Calculated properties

Q: What does DFT-LDA give for Ni [Fm-3m]?
A: The elastic constant C12 is 215.1 GPa, the elastic constant C44 is 159.9 GPa, the largest spin moment on one atom is 0.569 μB, the Poisson's ratio (Hill average) is 0.309, the longitudinal speed of sound in a polycrystal is 6.504 km/s and the transverse speed of sound in a polycrystal is 3.417 km/s.
As measured, it has a C12 of 147.3 GPa (fcc), a C44 of 125 GPa (cubic, single crystal, 298 K), an ordered moment of 0.6 μB (for Ni, reduced to saturation at 0 K), a Poisson's ratio of 0.31 (fcc), a longitudinal speed of sound of 5.63 km/s (293 K, isotropic solid) and a transverse speed of sound of 2.96 km/s (polycrystal, 293 K).

Q: What does DFT (PBEsol) give for L12 MnZn₃ [No. 221] (lattice fixed to that of TiZn₃)?
A: The elastic constant C12 is 49.66 GPa, the elastic constant C44 is 55.01 GPa, the largest spin moment on one atom is 3.044 μB, the Poisson's ratio (Hill average) is 0.258, the longitudinal speed of sound in a polycrystal is 3.899 km/s and the transverse speed of sound in a polycrystal is 2.226 km/s.
Experiment gives unstrained MnZn3 (α) an ordered moment of 2.5 μB (for Mn, neutron diffraction).

Q: What does DFT (PBE) give for Co₃Fe [No. 221]?
A: The elastic constant C12 is 171.2 GPa, the elastic constant C44 is 129.8 GPa, the largest spin moment on one atom is 2.623 μB, the Poisson's ratio (Hill average) is 0.313, the longitudinal speed of sound in a polycrystal is 6.071 km/s and the transverse speed of sound in a polycrystal is 3.165 km/s.

Q: What does DFT (PBEsol) give for Fe [No. 229] (initial space group Fmmm, No. 69)?
A: The elastic constant C12 is 177.4 GPa, the elastic constant C44 is 125.9 GPa, the largest spin moment on one atom is 2.167 μB and the energy relative to the bcc structure is -2.55 meV/atom.
Measurements on it find a C12 of 134.7 GPa (bcc, single crystal, 298 K), a C44 of 116 GPa (α, 298 K) and an ordered moment of 2.2 μB (bcc, for Fe, 0 K, neutron diffraction).